First-principles data

- ordered Cs0.5Rb1.5CuSn in Pm: DFT-LDA formation enthalpy 0.0 eV atom⁻¹
- IrNiZn6 in Pmm2: GGA-PBEsol theoretical energy band gap 0.0 eV
- ordered In0.25Ga0.75TlSe2 in P3m1: rev-vdW-DF2 V/N 29 Å³ per atom
- cinnabar-type CdTe, strained +3.6% in shear between [11-20] and [0001]: PET-MAD-S 1.6+D3(BJ) (machine-learned potential) energy difference ΔE with respect to the unstrained lattice 2.071 meV/atom, shear component of the stress tensor 0.622 GPa
- CMo in P6_3/mmc: HSE06 hybrid DFT theoretical energy band gap 0.0 eV [experiment: CMo (phase not stated): band gap 0 eV (a metal, no gap)]
- AgNbSi2 in P4/nmm: HSE06 hybrid DFT V/N 15 Å³ per atom
- Cu3GaPd4 in Cmmm, Cmmm ordering, 42% unlike pairs: r2SCAN meta-GGA theoretical energy band gap 0.0 eV
- AgSe2Tm in R-3m: GGA-PBEsol net magnetization 0.4 μB per atom
- AgAlO2 in Pna21: r2SCAN meta-GGA lattice parameter a 5.391 Å, lattice parameter b 6.969 Å, c-axis length 5.421 Å, D_calc 5.441 g/cm^3, average nearest-neighbor distance ⟨d_NN⟩ 1.904 Å, min. O–1NN distance 1.754 Å [experiment: a = 5.431, b = 6.98, c = 5.375 Å (diffraction, on the paper's own axes)]
- R-Nb2O5 in C2/m, +1.2% uniaxial strain along [001]: GGA-PBEsol V/N 14 Å³ per atom [experiment: unstrained Nb2O5 (C2/m): volume 14.64 Å³/atom (diffraction)]
- Al4AsSb3 in Pmm2: HSE06 hybrid DFT D_calc 4.121 g/cm^3, average nearest-neighbor distance ⟨d_NN⟩ 2.572 Å
- Cu2In2MgS5 in Cc: PET-OMat-S (machine-learned potential) formation enthalpy -0.7 eV atom⁻¹